DFT results

Crystal, Symmetry, System, Functional, Remark, Result, lab value
SrMg₂S₃, "P-3m1, trigonal", -, optB88-vdW, -, volume per atom 21 A^3/atom, -
RbInO₂, "R-3m, rhombohedral", uniaxially strained by +1.5% along [0001], LDA, -, "strain energy 1.724 meV/atom; uniaxial stress (+ tensile, − compressive) 2.459 GPa", -
LaSc₂Ga₂, "I4/mmm, tetragonal", -, PET-OMat-S (machine-learned potential), -, heat of formation -0.5 eV/atom, -
BiSbSSe₂, "P3m1, trigonal", -, PET-OMAD-S+D3(BJ) (machine-learned potential), -, volume per atom 25 A^3/atom, -
Y4Rh4PbSi3, I4mm, -, r2SCAN+SOC, -, mean density of states in a window of roughly ±0.4 eV centred on E_F 0.652 states/eV per atom; alloy formation enthalpy from the P4/nmm parent compounds YRhSi and YRhPb 45.00 meV/atom, -
NbTi2AlB, P4/mmm, on the lattice of HfTi2AlB, HSEsol, -, lowest ω_opt(Γ) (< 0 if imaginary) 154.6 1/cm, -
MgTe, R-3m, +0.5% biaxial strain in the (0001) plane, v2-sregTM, -, calculated minimum direct energy gap 2.514 eV, unstrained MgTe (F-43m): band gap = 3.6 eV
TaVC, P31m, -, GAM, -, mean density of states in a window of roughly ±0.2 eV centred on E_F 0.483 states/eV per atom, -
LiCaAs, P63/mmc, -, HSE03, -, calculated electronic band gap 1.5 eV, -
AgAl3, P2/c, -, r²SCAN, -, electron-phonon coupling constant λ 0.445; electronic mean free path ℓ at 300 K 13.29 nm, -
CaAuAgGe₂, "I-4m2, tetragonal", in the CaAuCuGe₂ lattice, GGA-PBEsol, without LO-TO splitting, highest optical phonon frequency at Γ 302 1/cm, -
Ba₂N₂F, "C2/c, monoclinic", "(001) in-plane biaxial strain of +2%, no out-of-plane cell relaxation", r2SCAN+SOC, -, calculated electronic band gap 0.0 eV, -
Sr3PBr3, Pm-3m, -, r²SCAN, -, calculated electronic band gap 1.9 eV, -
LaScGa₂, "P4/mmm, tetragonal", -, r²SCAN, -, product of resistivity and electron mean free path in the ab plane 15.04 10⁻¹⁶ Ω m²; ρλ product along [001] 30.42 10⁻¹⁶ Ω m², -
Sc₄Au₆CuAg, "I4mm, tetragonal", -, GGA-PBEsol, -, mean density of states in a window of roughly ±0.4 eV centred on E_F 0.350 states/eV per atom, -
CoNiCu, "P3m1, trigonal", -, GGA-PBEsol, -, mean density of states in a window of roughly ±0.2 eV centred on E_F 1.047 states/eV per atom; avg. Fermi velocity v_F 3.052 10⁵ m/s; spin polarisation near the Fermi level -67.20 %; G_Hill 92.92 GPa; VRH-averaged elastic modulus E 242.7 GPa; elastic tensor component C11 372.4 GPa, -
GeSi₆C, "P3m1, trigonal", +1.5% (0001) biaxial strain, GFN1-xTB (tight binding), -, strain energy 5.359 meV/atom; mean in-plane stress σ_∥ (positive = tensile) 2.945 GPa, -
Li₆NBr₃, "P-3m1, trigonal", in the Li₆NCl₃ lattice, HSE06+BSE, -, binding energy of the lowest zero-momentum exciton 0.588 eV; first bright exciton energy E_X 3.138 eV; 589 nm refractive index with excitonic contributions included 2.151, -
MnCo₃Al₂, "P4/mmm, tetragonal", -, PET-OMat-S (machine-learned potential), -, volume per atom 12 A^3/atom, -
NbRu₂RhAl₂, "P2/m, monoclinic", -, vdW-DF-cx, -, mean density of states in a window of roughly ±0.4 eV centred on E_F 0.260 states/eV per atom, -
Al3GaSb3P, R3m, -, GGA-PBEsol, -, volume per atom 27 A^3/atom, -
Cd₂ZrO₄, "Pbam, orthorhombic", in the Ca₂ZrO₄ lattice, r²SCAN, -, static k value 26, -
InGa2AlSb2As2, Cm, -, HSE, -, heat of formation -0.3 eV/atom, -
VNi₂Si₂, "I4/mmm, tetragonal", -, HSE, without LO-TO splitting, highest optical phonon frequency at Γ 589 1/cm, -